* 3C-CSi: SCAN isotropic shear modulus 204 GPa, isotropic Young's modulus 471 GPa, isotropic Poisson's ratio 0.153, elastic constant C11 414 GPa, elastic constant C12 132 GPa, elastic constant C13 132 GPa [observed: shear modulus = 192 GPa (zinc blende (3C, beta), quoted earlier experiment), Young's modulus = 470 GPa (sphalerite), Poisson's ratio = 0.19 (β), C11 = 395 GPa (3C, single crystal), C12 = 142 GPa (β, single crystal, 298 K)]
* HfGeO4 in I41/a: PET-OMAD, Reuss's bound at 300 K, on a structure that the potential relaxed and DFT didn't bulk modulus 218 GPa [observed: bulk modulus = 242 GPa]
* chalcopyrite CuGaS2 in No. 122: vdW-DF-cx volume 18.5 Å³ per atom [observed: volume = 18.72 Å³/atom (diffraction)]
* HgIn2Se4 in I-4, on the r2SCAN+rVV10 structure: QSGW with the vertex theoretical least direct gap 1.79 eV [observed: band gap = 1.45 eV]
* Ru2MnGe in Fm-3m: OFR2 spin moment of Mn 3.03 μB [observed: ordered moment = 3.8 μB (for Mn, neutron diffraction)]
* cubic Cu2Mg in No. 227: vdW-DF2 volume 15.6 Å³ per atom [observed: volume = 14.42 Å³/atom (diffraction)]
* zinc-blende HgTe: revPBE lattice constant a 6.727 Å [observed: a = 6.453 Å]
* NaMnF3 in Pnma: revPBE+D3 bulk modulus 58 GPa
* CsSbS2 in P21/c: HSE06+D3 theoretical least direct gap 2.83 eV
* rock-salt SeSr: PBEsol highest phonon at Γ with LO-TO splitting 199 cm⁻¹, LO phonon at Γ 199 cm⁻¹ [observed: zone-centre LO phonon = 201 cm⁻¹]
* orthorhombic CsO3V in No. 57: optB88-vdW volume 19.1 Å³ per atom [observed: volume = 19.11 Å³/atom (diffraction)]
* Cr2AlC MAX phase in P63/mmc: BLYP isotropic shear modulus 113 GPa, isotropic Young's modulus 273 GPa, isotropic Poisson's ratio 0.204, elastic constant C11 302 GPa, elastic constant C12 62.3 GPa, elastic constant C13 86.0 GPa [observed: shear modulus = 116 GPa (211 MAX phase), Young's modulus = 288 GPa (211 MAX phase), Poisson's ratio = 0.2]